In experiments on ZnSe (F-43m), the volume is 22.76 Å³/atom (diffraction).
Q: What does r²SCAN+D4 give for zinc-blende ZnSe in F-43m?
A: The V/N is 22.5 Å³/atom.

When Cu2ZnSiS4 (Pmn21) is measured, the volume is 18.26 Å³/atom (296 K, diffraction).
Task: estimate the DFT (PBE) result for orthorhombic copper zinc silicon sulfide.
Answer: V/N 18.4 Å³/atom

Experimentally, MgTe (P63mc) has a volume of 33.00 Å³/atom (diffraction).
Task: estimate the revPBE result for wurtzite magnesium telluride.
Answer: V/N 35.4 Å³/atom

Experimentally, TlAsS2 (P21/c) has a volume of 25.76 Å³/atom (diffraction).
Q: What does optB86b-vdW give for lorándite TlAsS2?
A: The V/N is 25.9 Å³/atom.

Experiment gives K3Ta2AsS11 (Cc) a volume of 24.22 Å³/atom (100 K, diffraction).
Task: estimate the r²SCAN+rVV10 result for K3Ta2AsS11 in Cc.
Answer: V/N 24.4 Å³/atom

In the lab, MoBr3 (Pmmn) shows a volume of 28.70 Å³/atom (298 K, diffraction).
Task: estimate the PBE+D3 result for molybdenum tribromide in Pmmn.
Answer: V/N 28.3 Å³/atom

Measurements on Cs2CO3 (P21/c) find a volume of 21.21 Å³/atom (diffraction).
Q: What does BLYP give for cesium carbonate in P21/c?
A: The V/N is 24.1 Å³/atom.

As measured, LiNiPO4 (Pnma) has a volume of 9.81 Å³/atom (diffraction).
Q: What does r2SCAN meta-GGA give for olivine lithium nickel phosphate?
A: The V/N is 9.8 Å³/atom.

Experimentally, Nd3Te4 (I-43d) has a volume of 29.95 Å³/atom (diffraction).
Task: estimate the r²SCAN+rVV10 result for Th3P4-type Nd3Te4.
Answer: V/N 30.6 Å³/atom

In experiments on K4Ge(P2S6)2 (C2/c), the volume is 25.91 Å³/atom (293 K, diffraction).
Task: estimate the DFT (PBEsol) result for K4Ge(P2S6)2 in C2/c.
Answer: V/N 25.7 Å³/atom

Task: estimate the revPBE result for zinc-blende beryllium telluride.
Answer: V/N 23.2 Å³/atom

Measurements on ThS2 (Pnma) find a volume of 22.29 Å³/atom (diffraction).
Task: estimate the DFT (PBEsol) result for PbCl2-type thorium disulfide.
Answer: V/N 21.6 Å³/atom

Task: estimate the RPBE result for bismuth copper oxyselenide in P4/nmm.
Answer: V/N 18.4 Å³/atom

When ErPt3 (Pm-3m) is measured, the volume is 16.63 Å³/atom (diffraction).
Task: estimate the r²SCAN+rVV10 result for L12 ErPt3.
Answer: V/N 16.6 Å³/atom

As measured, CeN (Fm-3m) has a volume of 15.73 Å³/atom (diffraction).
Q: What does vdW-DF2 give for rock-salt cerium nitride?
A: The V/N is 17.8 Å³/atom.

Experimentally, GaV4S8 (F-43m) has a volume of 17.34 Å³/atom (diffraction).
Q: What does rev-vdW-DF2 give for GaV4S8 in F-43m?
A: The V/N is 17.0 Å³/atom.

Experimentally, Bi4O3(BO3)2 (P21/c) has a volume of 13.55 Å³/atom (diffraction).
Q: What does DFT (PBEsol) give for Bi4O3(BO3)2 in P21/c?
A: The V/N is 13.4 Å³/atom.

Task: estimate the PBE+D3 result for m-lithium zirconate.
Answer: V/N 9.9 Å³/atom

Experimentally, InSb (F-43m) has a volume of 33.85 Å³/atom (diffraction).
Q: What does vdW-DF2 give for indium antimonide-I?
A: The V/N is 40.0 Å³/atom.

Measurements on GdFe3(BO3)4 (R32) find a volume of 9.87 Å³/atom (297 K, diffraction).
Task: estimate the PBE+D3 result for gadolinium iron borate in R32 (remark: D3 may have made this false).
Answer: V/N 10.2 Å³/atom

In experiments on Hf (P63/mmc), the volume is 22.38 Å³/atom (diffraction).
Q: What does HSEsol give for α-hafnium?
A: The V/N is 22.1 Å³/atom.

In the lab, ZnSb (Pbca) shows a volume of 24.41 Å³/atom (diffraction).
Q: What does OFR2 give for CdSb-type zinc monoantimonide?
A: The V/N is 23.7 Å³/atom.

Measurements on TbB2 (P6/mmm) find a volume of 12.20 Å³/atom (diffraction).
Task: estimate the r2SCAN meta-GGA result for terbium diboride in P6/mmm.
Answer: V/N 12.3 Å³/atom

Task: estimate the optB88-vdW result for manganese phosphorus trisulfide in C2/m.
Answer: V/N 20.5 Å³/atom

Measurements on InI (Cmcm) find a volume of 37.20 Å³/atom (diffraction).
Task: estimate the revPBE+D3 result for InI in Cmcm.
Answer: V/N 35.5 Å³/atom

Q: What does DFT (PBEsol) give for Zn2P2S6 in C2/m?
A: The V/N is 20.0 Å³/atom.

Experiment gives ZrPd3 (P63/mmc) a volume of 15.74 Å³/atom (diffraction).
Q: What does OFR2 give for D024 ZrPd3 in P63/mmc?
A: The V/N is 15.8 Å³/atom.

When Fe2Mo3O8 (P63mc) is measured, the volume is 11.16 Å³/atom (diffraction).
Q: What does revTPSS give for kamiokite (Fe2Mo3O8)?
A: The V/N is 11.0 Å³/atom.

When ZrGeO4 (I41/a) is measured, the volume is 10.41 Å³/atom (diffraction).
Q: What does HSE06 hybrid DFT give for scheelite-type zirconium germanate?
A: The V/N is 10.4 Å³/atom.

Measurements on Cu2O(SO4) (C2/m) find a volume of 11.94 Å³/atom (diffraction).
Task: estimate the MS2 result for copper oxysulfate in C2/m.
Answer: V/N 12.1 Å³/atom

In experiments on RbBiGeS4 (P21/c), the volume is 27.41 Å³/atom (153 K, diffraction).
Task: estimate the r²SCANh result for RbBiGeS4 in P21/c.
Answer: V/N 28.3 Å³/atom

In experiments on Rb5Li6B11O22 (C2), the volume is 12.34 Å³/atom (153 K, diffraction).
Q: What does BLYP give for Rb5Li6B11O22 in C2?
A: The V/N is 13.2 Å³/atom.